Computed values

At the PBEsol level, IrSiSe (P2₁/c, #14) (remark: without LO-TO splitting) shows a highest optical phonon frequency at Γ of 507 cm⁻¹.
Experiment gives unstrained CuCa2O3 (Immm) a highest zone-centre phonon of 670 cm⁻¹ (powder, FTIR transmission). At the PBEsol level, CuCa₂O₃ (Immm, #71) (uniaxial ε_[100] = -3%, ε_⊥ = 0) (remark: without LO-TO splitting) shows a highest optical phonon frequency at Γ of 655 cm⁻¹.
According to PBEsol+D3(BJ), AgNaS (P6₃/mmc, #194) (remark: doubtful: it relaxed to a cell whose proportions differ from the given one's by over 8%; without LO-TO splitting) has a highest optical phonon frequency at Γ of 247 cm⁻¹.
According to PBEsol, CsClF6 (R-3) (remark: without LO-TO splitting) has a highest optical phonon frequency at Γ of 589 cm⁻¹.
According to BEEF-vdW, AgCs₂Cl₇ (I4/mmm, #139) (remark: without LO-TO splitting) has a highest optical phonon frequency at Γ of 319 cm⁻¹.
At the SevenNet-0 (machine-learned potential) level, CoNi5 (P-62m) (remark: without LO-TO splitting) shows a highest optical phonon frequency at Γ of 315 cm⁻¹.
At the r2SCAN level, Sr2AsBr (R-3m) (+3.6% biaxial strain in the (0001) plane, other dimensions held) (remark: without LO-TO splitting) shows a highest optical phonon frequency at Γ of 144 cm⁻¹.
According to r2SCAN+D3(BJ), SnHf₂Se₆ (P-3m1, #164) (+1% equibiaxial strain in (0001)) (remark: without LO-TO splitting) has a highest optical phonon frequency at Γ of 261 cm⁻¹.
According to rVV10, NbTi₄S₅Se₅ (P3m1, #156) (remark: without LO-TO splitting) has a highest optical phonon frequency at Γ of 356 cm⁻¹.
At the HSE06 level, Co2PdPt5 (I4/mmm) (remark: without LO-TO splitting) shows a highest optical phonon frequency at Γ of 232 cm⁻¹.
At the PBEsol level, FeNiZn2 (P4/mmm) (remark: without LO-TO splitting) shows a highest optical phonon frequency at Γ of 272 cm⁻¹.
According to PBEsol, SbAsV₂O₈ (P2, #3) (remark: without LO-TO splitting) has a highest optical phonon frequency at Γ of 901 cm⁻¹.
According to r2SCAN, La₂S₃ (R-3, #148) (remark: without LO-TO splitting) has a highest optical phonon frequency at Γ of 307 cm⁻¹.
According to PBEsol, Lu2Ge2O7 (C2/m) (remark: without LO-TO splitting) has a highest optical phonon frequency at Γ of 951 cm⁻¹.
At the r2SCAN level, CrB₂ (R-3m, #166) (remark: without LO-TO splitting) shows a highest optical phonon frequency at Γ of 1050 cm⁻¹.
According to MACE-MPA-0 (machine-learned potential), AlIn₄As₃Sb₂ (R3m, #160) (+1.5% equibiaxial strain in (0001)) (remark: without LO-TO splitting) has a highest optical phonon frequency at Γ of 267 cm⁻¹.
At the PET-OMat-S (machine-learned potential) level, In₂ZnLa (P4/mmm, #123) (remark: without LO-TO splitting) shows a highest optical phonon frequency at Γ of 141 cm⁻¹.
According to MACE-MPA-0 (machine-learned potential), L12 PtFe₃ (Pm-3m, #221) (+2.4% (110) biaxial strain, out-of-plane dimension fixed) (remark: without LO-TO splitting) has a highest optical phonon frequency at Γ of 203 cm⁻¹.
At the PET-MAD-S 1.6+D3(BJ) (machine-learned potential) level, CuAu-ordered AlCuSe₂ (-1.6% uniaxial deformation along [110]) (remark: without LO-TO splitting) shows a highest optical phonon frequency at Γ of 390 cm⁻¹.
According to PBEsol, Mg₂Cd₂S₃Se (Pmm2, #25) (at p = 3 GPa) (remark: without LO-TO splitting) has a highest optical phonon frequency at Γ of 381 cm⁻¹.
At the PET-MAD-S 1.6 (machine-learned potential) level, HgAg₂SiSe₄ (I-42m, #121) (strained +6.75% in shear between [110] and [001]) (remark: without LO-TO splitting) shows a highest optical phonon frequency at Γ of 401 cm⁻¹.
At the PBEsol level, CuPtW (P4/nmm, #129) (+1% equibiaxial strain in (110)) (remark: without LO-TO splitting) shows a highest optical phonon frequency at Γ of 229 cm⁻¹.
According to LDA, MoTi₃ (Immm, #71) (remark: without LO-TO splitting) has a highest optical phonon frequency at Γ of 250 cm⁻¹.
According to HSE06+D3(BJ), PtSSe (C2/m, #12) (-1.2% equibiaxial strain in (100)) (remark: without LO-TO splitting) has a highest optical phonon frequency at Γ of 361 cm⁻¹.
At the PET-OMat-S (machine-learned potential) level, IrVZr (Imma, #74) (remark: without LO-TO splitting) shows a highest optical phonon frequency at Γ of 308 cm⁻¹.
At the LDA level, LiCdBi (F-43m) (remark: without LO-TO splitting) shows a highest optical phonon frequency at Γ of 219 cm⁻¹.
According to HSE06, Pt₃V₂ (I4/mmm, #139) (remark: without LO-TO splitting) has a highest optical phonon frequency at Γ of 313 cm⁻¹.
According to PBEsol, Ga4PN2Sb (Pm) (remark: doubtful: it relaxed to a cell whose proportions differ from the given one's by over 8%; without LO-TO splitting) has a highest optical phonon frequency at Γ of 585 cm⁻¹.
At the MACE-MPA-0 (machine-learned potential) level, Ti2Mo2N3 (C2/m) (remark: without LO-TO splitting) shows a highest optical phonon frequency at Γ of 493 cm⁻¹.
At the r2SCAN level, NaMgBN2 (I-4m2) (-1.5% uniaxial strain along [001]) (remark: without LO-TO splitting) shows a highest optical phonon frequency at Γ of 1717 cm⁻¹.
According to r2SCAN+D3(BJ)-ATM, GaAgFr₂F₆ (Fm-3m, #225) (remark: without LO-TO splitting) has a highest optical phonon frequency at Γ of 504 cm⁻¹.
At the r2SCAN+D3(BJ)-ATM level, CdCa₂Se₃ (Immm, #71) (remark: without LO-TO splitting) shows a highest optical phonon frequency at Γ of 286 cm⁻¹.